DFT results

Q: What does SevenNet-l3i5 (machine-learned potential) give for CaZrPb2O6 (F-43m)?
A: The volume is 15.1 Å³ per atom.

Q: What does DFT (PBEsol) give for AgAu4PdSn2 (Pmm2)?
A: The volume is 18.0 Å³ per atom.

Task: estimate the PET-OMat-S (machine-learned potential) result for Ba2Bi2O5 (Ima2, #46) (-1.5% biaxial strain in the (001) plane).
Answer: volume 19.9 Å³ per atom

Task: estimate the r2SCAN+D3(BJ) result for Y6Rh2Al5SnGe4 (Amm2, #38).
Answer: volume 19.7 Å³ per atom

Task: estimate the hybrid DFT (HSE06) result for Rb2CdSi (Cmcm).
Answer: volume 37.6 Å³ per atom

Task: estimate the DFT-LDA result for ordered In0.5Al0.5BN2 (I-42m, #121).
Answer: volume 8.7 Å³ per atom

Q: What does r2SCAN+D3(BJ) give for C6H5NO3 (P2_1/m, #11) (at 1 GPa)?
A: The volume is 9.0 Å³ per atom.
Experiment gives C6H5NO3 (P21/m) at ambient pressure a volume of 9.91 Å³/atom (125 K, diffraction).

Q: What does PET-MAD-S 1.6 (machine-learned potential) give for CdPt4PdSb (P4/mmm, #123)?
A: The volume is 17.4 Å³ per atom.

Task: estimate the PBEsol+D3 result for ordered Mg0.5Hg0.5PbP2 (I-4, #82).
Answer: volume 25.8 Å³ per atom

Q: What does hybrid DFT (HSE06) give for Nb3W6Mo2 (C2/m, #12)?
A: The volume is 16.2 Å³ per atom.

Task: estimate the DFT (r2SCAN) result for Sc5MnPd4 (P4/mmm, #123) (no spin).
Answer: volume 17.3 Å³ per atom

Q: What does DFT (r2SCAN) give for HfZrLiCuSn4 (Pmm2, #25)?
A: The volume is 20.2 Å³ per atom.

Task: estimate the r2SCAN+D3(BJ) result for InGa5Te3Se3 (Cm, #8) (+0.5% biaxial strain in the (001) plane).
Answer: volume 28.9 Å³ per atom

Task: estimate the DFT (r2SCAN) result for La4PSe3 (I4/mmm, #139) (+2.25% biaxial strain in the (001) plane).
Answer: volume 29.4 Å³ per atom

Task: estimate the DFT (PBEsol) result for MgInSnSb (P4mm, #99) (+1.5% uniaxial strain along [001]).
Answer: volume 24.8 Å³ per atom

Q: What does SevenNet-l3i5+D3(BJ) (machine-learned potential) give for C7H6FN3O4S2 (P1, #1)?
A: The volume is 10.7 Å³ per atom.

Task: estimate the DFT (r2SCAN) result for ordered Hg0.2Cd0.8Se0.4Te0.6 (R3m, #160).
Answer: volume 32.7 Å³ per atom

Task: estimate the MACE-MPA-0 (machine-learned potential) result for FeIr2Al4 (P4/mmm, #123).
Answer: volume 14.4 Å³ per atom

Q: What does DFT (r2SCAN) give for CeIrCoSi2 (I-4m2, #119)?
A: The volume is 16.0 Å³ per atom.

Task: estimate the DFT (r2SCAN) result for SrPtGe3 (I4mm, #107).
Answer: volume 20.6 Å³ per atom

Q: What does PET-OMat-S+D3(BJ) (machine-learned potential) give for C2H5N11O2 (P-1, #2)?
A: The volume is 10.6 Å³ per atom.
In experiments on it, the volume is 10.44 Å³/atom (153 K, diffraction).

Task: estimate the DFT (PBEsol) result for Pt3Cu4 (R3m) (-1% biaxial strain in the (0001) plane).
Answer: volume 13.0 Å³ per atom

Q: What does PET-MAD-S 1.6 (machine-learned potential) give for zircon-type scandium vanadate?
A: The volume is 11.8 Å³ per atom.
In experiments on it, the volume is 11.72 Å³/atom (diffraction).

Q: What does WC give for Ta7Ni (I4/mmm, #139)?
A: The volume is 16.9 Å³ per atom.

Task: estimate the r2SCAN+D3(BJ) result for CH7N7O4 (Pc, #7) (+0.75% biaxial strain in the (001) plane).
Answer: volume 9.0 Å³ per atom
Experimentally, unstrained CH7N7O4 (Pc) has a volume of 9.59 Å³/atom (293 K, diffraction).

Q: What does DFT (r2SCAN) give for Nb5Co (Cmmm, #65)?
A: The volume is 16.7 Å³ per atom.

Task: estimate the PET-OMat-S (machine-learned potential) result for HfVF6 (I4/mmm, #139).
Answer: volume 17.5 Å³ per atom
In experiments on HfVF6 (Fm-3m), the volume is 16.25 Å³/atom (diffraction).

Q: What does SevenNet-l3i5 (machine-learned potential) give for MgNi2Al (P4/mmm, #123)?
A: The volume is 12.9 Å³ per atom.

Q: What does MACE-MPA-0+D3(BJ) (machine-learned potential) give for ordered Ga0.5Al0.5Se (P-6m2, #187) (-3% biaxial strain in the (0001) plane)?
A: The volume is 23.7 Å³ per atom.

Q: What does GFN1-xTB (tight binding) give for ε-Ti2N (P42/mnm)?
A: The volume is 12.3 Å³ per atom.
Experiment gives it a volume of 12.37 Å³/atom (diffraction).

Q: What does DFT-LDA give for Ca5Ga4Pb (P4/mmm, #123)?
A: The volume is 23.4 Å³ per atom.

Q: What does DFT (PBEsol) give for Ca4N2Se (Cmcm, #63) (at 10 GPa)?
A: The volume is 17.2 Å³ per atom.